cubic NaCuS (#216); hybrid DFT (HSE06); ρ_calc: 3.660 g/cc; average distance from each atom to its closest neighbor: 2.595 Å; a: 5.993 Å; mean distance between the copper site and the 4 closest atoms: 2.595 Å
tetragonal Ag2Pd2SnSb (#99); r2SCAN+rVV10; volume per atom: 19 Å³/atom
trigonal VMoN2 (#164); DFT (r2SCAN) (remark: doubtful: two programs disagree under PBEsol); formation energy from the elements: -0.9 eV/atom
CaCdF4 (P4/mmm); DFT (r2SCAN); K0: 102 GPa
tetragonal MgYSn2 (#123), shear strain of +0.75% between the [001] and [110] directions; DFT (PBEsol); DOS within ~0.2 eV of EF: 0.467 states/eV per atom; average vF: 6.900 10⁵ m/s; elastic strain energy: 0.130 meV per atom; σ_shear: 0.232 GPa
chalcopyrite CuAlS2 (#122); WC; calculated band gap Eg: 1.6 eV [measured: band gap = 3.5 eV (chalcopyrite)]
rhombohedral MgCd2ZnTe4 (#160); AM05; formation energy from the elements: -0.5 eV/atom
orthorhombic HfMoTi2N4 (#25); DFT (r2SCAN); ρ_calc: 8.734 g/cc; average distance from each atom to its closest neighbor: 2.145 Å; a: 2.959 Å; cell length b: 5.348 Å; c lattice constant: 5.121 Å; mean distance between the molybdenum site and the 6 closest atoms: 2.172 Å
trigonal Ca2PI (#164); DFT (PBEsol); wavenumber of the lowest-lying optical phonon at the Brillouin zone centre (negative if imaginary): 17.83 cm-1; relative permittivity εr (electronic contribution, averaged over directions): 6.204; long-wavelength refractive index n∞ averaged over polarisation directions: 2.491
rhombohedral Pb3CdS2Se2 (#160), -3% [11-20] uniaxial strain; hybrid DFT (HSE06); calculated band gap Eg: 1.1 eV
trigonal Mo2SnS6 (#164); hybrid DFT (HSE06); calculated band gap Eg: 0.0 eV
orthorhombic NiCuAl (#63); DFT (PBEsol); a: 3.134 Å; cell length b: 11.70 Å; c lattice constant: 3.805 Å; ρ_calc: 7.104 g/cc; average distance from each atom to its closest neighbor: 2.467 Å
tetragonal VSnO4 (#109); hybrid DFT (HSE06); formation energy from the elements: -2.1 eV/atom
SiC (Cmmm), +2.25% shear strain between [010] and [100]; revTPSS; calculated band gap Eg: 0.0 eV [measured: unstrained SiC (2H, P63mc): band gap = 3.3 eV (298 K, indirect, approximate)]
HfCo2B2 (I4/mmm); DFT (r2SCAN); DOS within ~0.2 eV of EF: 0.330 states/eV per atom; direction-averaged Drude plasma frequency: 5.880 eV; intraband plasma frequency ωp (E ∥ ab): 4.801 eV; c-axis Drude plasma frequency: 7.590 eV; (ρλ)_avg over directions: 9.396 10⁻¹⁶ Ω m²; ρ0λ within the basal plane: 12.85 10⁻¹⁶ Ω m²
rhombohedral BaMgAg2 (#166); DFT (r2SCAN); DOS within ~0.2 eV of EF: 0.518 states/eV per atom; average vF: 6.298 10⁵ m/s; direction-averaged Drude plasma frequency: 4.945 eV; intraband plasma frequency ωp (E ∥ ab): 5.562 eV; c-axis Drude plasma frequency: 3.391 eV; (ρλ)_avg over directions: 15.56 10⁻¹⁶ Ω m²
gamma-TiCu (#129); EAM (force field); wavenumber of the lowest-lying optical phonon at the Brillouin zone centre (negative if imaginary): 166.8 cm-1
rhombohedral Ga4AlAsP4 (#160); hybrid DFT (HSE06) (remark: doubtful: it includes the strain energy of another functional's geometry); formation energy from the elements: -0.5 eV/atom
Pb3HgSe3Te (R3m); DFT (r2SCAN); calculated lowest direct band-gap energy E_dir: 0.867 eV
monoclinic PbCd3S4 (#8); hybrid DFT (HSE06); average distance from the S site to its first coordination shell: 2.611 Å
Pb2SSe2Te (P3m1); r2SCAN+rVV10; ρ_calc: 6.484 g/cc; average distance from each atom to its closest neighbor: 2.773 Å; a: 4.387 Å; c lattice constant: 11.25 Å; average distance from the Pb site to its first coordination shell: 3.031 Å
rhombohedral ordered Mg0.4Zn0.6Se (#160); MACE-MPA-0 (machine-learned potential); volume per atom: 25 Å³/atom
triclinic CuC2N2Se2 (#2); TASK; net magnetization: 0.1 μ_B/atom
AlB2-type HfB2 (P6/mmm), -3% uniaxial strain along [11-20]; rev-vdW-DF2; volume per atom: 10 Å³/atom [measured: unstrained HfB2 (P6/mmm): volume = 9.90 Å³/atom (diffraction)]